{"compound": "Mg₂ScNbO₆", "space_group": "P4/mmm, tetragonal", "method": "DFT (PBEsol)", "average volume per atom [Å^3/atom]": 12.4}
{"compound": "TiRu3O8", "space_group": "C2/m", "method": "GFN1-xTB (tight binding)", "average volume per atom [Å^3/atom]": 10.2}
{"compound": "Th₂ZnN₃", "space_group": "Immm, orthorhombic", "method": "MACE-MPA-0 (machine-learned potential)", "average volume per atom [Å^3/atom]": 14.9}
{"compound": "CrTaS₄", "space_group": "P6̄m2, hexagonal", "system": "external pressure of 2 GPa", "method": "rev-vdW-DF2", "average volume per atom [Å^3/atom]": 17.0}
{"compound": "Zn₄SnSiO₈", "space_group": "C2/m, monoclinic", "method": "SevenNet-0 (machine-learned potential)", "average volume per atom [Å^3/atom]": 11.2}
{"compound": "Bi2TeSe", "space_group": "R-3m", "method": "DFT (PBEsol)", "average volume per atom [Å^3/atom]": 29.4}
{"compound": "Ag₃Cd", "space_group": "Pnnm, orthorhombic", "system": "(100) in-plane biaxial strain of +1%", "method": "DFT (PBE)", "average volume per atom [Å^3/atom]": 19.0}
{"compound": "nickel (Ni)", "method": "DFT (PBE)", "average volume per atom [Å^3/atom]": 10.9, "experiment": "volume = 10.94 Å³/atom (293 K, diffraction)"}
{"compound": "Eu₂SeTe", "space_group": "R3̄m, rhombohedral", "method": "DFT (PBE)", "average volume per atom [Å^3/atom]": 31.3}
{"compound": "R8 germanium", "method": "AM05", "average volume per atom [Å^3/atom]": 20.5, "experiment": "Ge (Fd-3m): volume = 22.64 Å³/atom (298 K, diffraction)"}
{"compound": "W₄S₅Se₃", "space_group": "Cm, monoclinic", "system": "Cm site ordering, fraction of unlike pairs = 35%", "method": "r2SCAN+D3(BJ)", "average volume per atom [Å^3/atom]": 18.9}
{"compound": "Cd₂SeTe", "space_group": "P3m1, trigonal", "method": "bond-order (force field)", "average volume per atom [Å^3/atom]": 30.7}
{"compound": "TiCo₂Al", "space_group": "P4/mmm, tetragonal", "method": "DFT (PBE)", "average volume per atom [Å^3/atom]": 12.4}
{"compound": "WAl₃", "space_group": "I4/mmm, tetragonal", "method": "DFT (PBEsol)", "average volume per atom [Å^3/atom]": 15.0}
{"compound": "LiAgCl₂", "space_group": "R3̄m, rhombohedral", "system": "under uniaxial strain of -3% in the [0001] direction", "method": "DFT (PBEsol)", "average volume per atom [Å^3/atom]": 18.4}
{"compound": "Ag₂LiScCl₆", "space_group": "Fm3̄m, cubic", "system": "external pressure of 6 GPa", "method": "DFT (PBE)", "average volume per atom [Å^3/atom]": 20.7}
{"compound": "GeSi₂N₄", "space_group": "R3m, rhombohedral", "system": "under uniaxial strain of +2.4% in the [11̄00] direction", "method": "CHGNet 0.3.0 (machine-learned potential)", "average volume per atom [Å^3/atom]": 9.2}
{"compound": "bcc elemental tantalum", "method": "DFT-LDA", "average volume per atom [Å^3/atom]": 17.3, "experiment": "volume = 18.01 Å³/atom (diffraction)"}
{"compound": "Tm₃Nd₉Fe₂Bi₄", "space_group": "Pm, monoclinic", "method": "DFT (PBE)", "average volume per atom [Å^3/atom]": 29.8}
{"compound": "Ba₂TiSnO₆", "space_group": "Fm3̄m, cubic", "system": "(110) in-plane biaxial strain of +2.25%", "method": "DFT (PBE)", "average volume per atom [Å^3/atom]": 14.2}
{"compound": "Hf₂TiS₆", "space_group": "C2/m, monoclinic", "method": "PBE+D3(BJ)", "average volume per atom [Å^3/atom]": 20.4}
{"compound": "Ba₃SnTi₂O₉", "space_group": "P4/mmm, tetragonal", "method": "DFT (PBE)", "average volume per atom [Å^3/atom]": 13.6}
{"compound": "TaOsInZn", "space_group": "P4mm, tetragonal", "system": "external pressure of 8 GPa", "method": "DFT (PBEsol)", "average volume per atom [Å^3/atom]": 15.5}
{"compound": "D022 TaAl3", "space_group": "I4/mmm", "system": "+1% uniaxial strain along [110]", "method": "DFT (r2SCAN)", "average volume per atom [Å^3/atom]": 15.8, "experiment": "unstrained TaAl3 (I4/mmm): volume = 15.75 Å³/atom (293 K, diffraction)"}
{"compound": "CuRh2N2Cl2", "space_group": "R3m", "system": "+2.25% biaxial strain in the (11-20) plane", "method": "DFT (PBEsol)", "average volume per atom [Å^3/atom]": 14.0}
{"compound": "wurtzite beryllium telluride", "system": "(0001) in-plane biaxial strain of -1.5%", "method": "RPBE", "average volume per atom [Å^3/atom]": 22.7}
{"compound": "TiTaC₂", "space_group": "Pmmn, orthorhombic", "method": "r2SCAN+rVV10", "average volume per atom [Å^3/atom]": 10.6}
{"compound": "Co₂Ni₂GeSi₃", "space_group": "Pm, monoclinic", "method": "SevenNet-0 (machine-learned potential)", "average volume per atom [Å^3/atom]": 12.3}
{"compound": "Co2Pd2SiGe", "space_group": "P3m1", "system": "-0.75% uniaxial strain along [0001]", "method": "DFT (PBEsol)", "average volume per atom [Å^3/atom]": 12.7}
{"compound": "bismuth oxytelluride (Bi₂O₂Te)", "space_group": "R3m, rhombohedral", "method": "rev-vdW-DF2", "average volume per atom [Å^3/atom]": 21.5}
{"compound": "Fe₂CoNi₃B₆", "space_group": "Amm2, orthorhombic", "system": "(010) in-plane biaxial strain of -1.5%", "method": "DFT (PBEsol)", "average volume per atom [Å^3/atom]": 7.7}
{"compound": "Ba₂Sr₂MoRuO₈", "space_group": "Amm2, orthorhombic", "system": "(001) in-plane biaxial strain of +2%", "method": "SevenNet-l3i5 (machine-learned potential)", "average volume per atom [Å^3/atom]": 15.7}